According to PBEsol, WTiN (space group P2/m) has a lowest ω<sub>opt</sub>(Γ) (< 0 if imaginary) of 115.5 cm-1.
According to r²SCAN+rVV10, Hf<sub>2</sub>PdIr (space group Fm-3m) (remark: doubtful) has an average Fermi velocity of 4.921 10⁵ m/s.
At the TASK level, CoNiTe2O2 (space group P4mm) shows a calculated band-gap energy of 0.00 eV.
At the r²SCAN+D3(BJ) level, NbSn<sub>3</sub>S<sub>8</sub> (space group P-3m1) shows a lowest ω<sub>opt</sub>(Γ) (< 0 if imaginary) of -73.65 cm-1.
According to r²SCAN+D3(BJ), Ti<sub>2</sub>VC (space group P6<sub>3</sub>/mmc) has a formation enthalpy of -0.40 eV atom⁻¹.
According to PBEsol, Ba<sub>2</sub>Ca<sub>2</sub>ZnCdS<sub>6</sub> (space group Amm2) has a calculated band-gap energy of 2.07 eV.
According to HSE12s, Cu3Au-type Cu<sub>3</sub>Pt has a mean density of states in a window of roughly ±0.2 eV centred on E<sub>F</sub> of 0.227 states/eV per atom and an average Fermi velocity of 10.54 10⁵ m/s.
At the r2SCAN level, Y3PdHg2 (space group P-3m1) shows a mass per unit volume of 8.920 g/cc, a mean nearest-neighbor separation of 3.116 angstrom, a unit cell dimension a of 5.128 angstrom, a c-axis length of 6.330 angstrom and a mean bond length between the Hg site and its 14 nearest neighbours of 3.356 angstrom.
At the MACE-MPA-0 (machine-learned potential) level, A15 V<sub>3</sub>Au (space group Pm-3n) shows a mean atomic volume of 14.6 A^3/atom. In the lab, V3Au (Pm-3m) shows a volume of 15.57 Å³/atom (diffraction).
At the PBEsol level, Ag2PtF6 (space group R-3) (+1.5% shear strain between [1-100] and [0001]) shows a calculated minimum direct band gap of 2.276 eV.
At the PBEsol level, LiRhSe<sub>2</sub> (space group P-3m1) shows a Θ<sub>D</sub> (elastic) of 303.3 K.
According to MACE-MPA-0 (machine-learned potential), BaHgIn<sub>3</sub> (space group I-4m2) (remark: without LO-TO splitting) has a top zone-centre optical mode of 143 cm-1.